First-principles data

Hg2Ag4Si2Te5Se3 (space group P1) | DFT (LDA) | volume: 27.7 Å³/atom
InCuSe2 (space group P-4m2), -1.5% isotropic strain within the (001) plane | rSCAN | volume: 24.3 Å³/atom [measured: unstrained InCuSe2 (I-42d): volume 24.29 Å³/atom (diffraction)]
Zn2P2O7 (space group C2/c) | DFT-r2SCAN | volume: 11.1 Å³/atom [measured: volume 10.96 Å³/atom (diffraction)]
WGe5C6 (space group C222), P = 6 GPa | HSEsol | volume: 11.8 Å³/atom
Ta2GeC (space group R3m) | PET-OMat-S (machine-learned potential) | volume: 14.2 Å³/atom
Si2Sn (space group P4/nmm) | MACE-MPA-0 (machine-learned potential) | volume: 24.6 Å³/atom
CuMgTeF (space group P4/nmm) | DFT-r2SCAN | volume: 16.7 Å³/atom
InSr3O (space group Pm-3m) | DFT-r2SCAN | volume: 28.1 Å³/atom